First-principles data

| crystal | space group | system | method | remark | result | measured |
|---|---|---|---|---|---|---|
| Mg₂ZnN₂ | I4/mmm | -1% uniaxial strain along [100] | DFT-HSE06 | - | calculated minimum direct band gap 1.302 eV | - |
| InGaS₃ | Cmc2₁ | -1.5% biaxial strain in the (010) plane | HSE06+D3 | doubtful: the cell isn't fully relaxed | calculated minimum direct band gap 3.222 eV; strain energy E_s 4.560 meV atom⁻¹; average of the two in-plane principal stresses (tension taken as positive) -3.861 GPa | unstrained InGaS3 (P61): band gap 2.73 eV (imaging spectroscopic ellipsometry) |
| Rb₂AuCl | R-3m | - | TPSS | - | calculated minimum direct band gap 3.231 eV | - |
| LiIrSe2 | R-3m | +3% biaxial strain in the (11-20) plane, other dimensions held | DFT-HSE06 | - | calculated minimum direct band gap 1.852 eV | - |
| RbCuS | Cmcm | - | r²SCANh | - | calculated minimum direct band gap 2.645 eV | - |
| Sc₂InGaO₆ | P-3m1 | at 1.5 GPa | DD-r²SCANH | - | calculated minimum direct band gap 4.800 eV | - |
| KCuTe | P-6m2 | - | GW (G0W0@PBEsol) | - | calculated minimum direct band gap 1.451 eV | - |
| Zn₃CdAl₂P₂N₈ | P1 | - | HISS | - | calculated minimum direct band gap 4.604 eV; directional harmonic mean hole mass ⟨1/m_h*⟩⁻¹ 1.161 m₀ | - |
| BaSr₂CaTe₄ | P2/m | - | DFT (LDA) | - | calculated minimum direct band gap 1.526 eV | - |
| MgZn₅Te₆ | P3m1 | - | GW (G0W0@HSE06) | - | calculated minimum direct band gap 2.745 eV | - |
| Pb₂Hg₂ZnS₅ | I-4m2 | - | DFT-HSE06 | - | calculated minimum direct band gap 1.649 eV | - |
| Fr2NaTlF6 | Fm-3m | - | DFT-r2SCAN | - | calculated minimum direct band gap 4.273 eV | - |
| ordered Mg₀.₅Zn₀.₅O | P4/nmm | at 2 GPa | GLLB-SC | - | calculated minimum direct band gap 4.879 eV | Mg0.5Zn0.5O (alloy, P63mc): band gap 4.5 eV (film) |
| K₂ScCl₅ | P4/mmm | - | WC | - | calculated minimum direct band gap 3.248 eV | - |
| BaLaAgS₃ | Cmcm | - | DD-RSH-CAM | - | calculated minimum direct band gap 3.459 eV | - |
| SrZrP2O8 | C2/m | - | DFT-HSE06 | - | calculated minimum direct band gap 5.936 eV | - |
| BeCd₂STe₂ | P6₃mc | - | DFT-PBEsol | - | calculated minimum direct band gap 0.290 eV | - |
| 2H-WS₂ | P6₃/mmc | at 2 GPa | HSE06+D3(BJ) | - | calculated minimum direct band gap 2.288 eV | WS2 (P63/mmc) at ambient pressure: smallest direct gap 1.98 eV (300 K, A exciton transition energy, exciton binding not added) |
| RbVCl₆ | R-3 | - | DFT-r2SCAN | - | calculated minimum direct band gap 1.167 eV | - |
| CaPdO3 | C2/m | - | PBEsol0 | - | calculated minimum direct band gap 4.055 eV | - |
| SrTiSi₂O₇ | Cmcm | +1.5% uniaxial strain along [001] | DFT-HSE06 | - | calculated minimum direct band gap 5.866 eV; strain energy E_s 2.270 meV atom⁻¹; longitudinal stress in uniaxial tension (+) or compression (−) 3.865 GPa | - |
| CsHgInI₆ | P312 | - | DFT-HSE06 | - | calculated minimum direct band gap 2.573 eV | - |
| NaGaH₄ | Cmcm | - | r²SCAN+D3(BJ) | - | calculated minimum direct band gap 5.613 eV | - |
| Ge₂Te₅ | C2/m | - | GW (G0W0@r²SCAN) | - | calculated minimum direct band gap 0.320 eV | - |
| ZnSiO₃ ilmenite | - | - | GW (G0W0@r²SCAN) | - | calculated minimum direct band gap 6.763 eV | - |
| B₃As₂Sb | Imm2 | +2.4% biaxial strain in the (010) plane, other dimensions held | r²SCANh | - | calculated minimum direct band gap 2.070 eV | - |
| RbNaS | P4/nmm | - | DD-PBE0 | - | calculated minimum direct band gap 4.285 eV | - |
| MgCu₂SnSSe₃ | Cm | - | LDA+U | - | calculated minimum direct band gap 0.419 eV | - |
| ordered ZnS₀.₅Se₀.₅ | P3m1 | at 4 GPa | EV93 | - | calculated minimum direct band gap 2.393 eV | - |
| KNaCdSe₂ | I-4m2 | - | DFT-HSE06 | - | calculated minimum direct band gap 1.919 eV; directional harmonic mean hole mass ⟨1/m_h*⟩⁻¹ 0.567 m₀ | - |
| AlBNAs | R3m | -1% biaxial strain in the (11-20) plane | DFT-HSE06 | - | calculated minimum direct band gap 1.547 eV | - |
| Be3Hg2ZnS6 | P3m1 | -3.6% biaxial strain in the (0001) plane, other dimensions held | sX-LDA | - | calculated minimum direct band gap 0.615 eV; strain energy E_s 26.94 meV atom⁻¹; average of the two in-plane principal stresses (tension taken as positive) -6.807 GPa | - |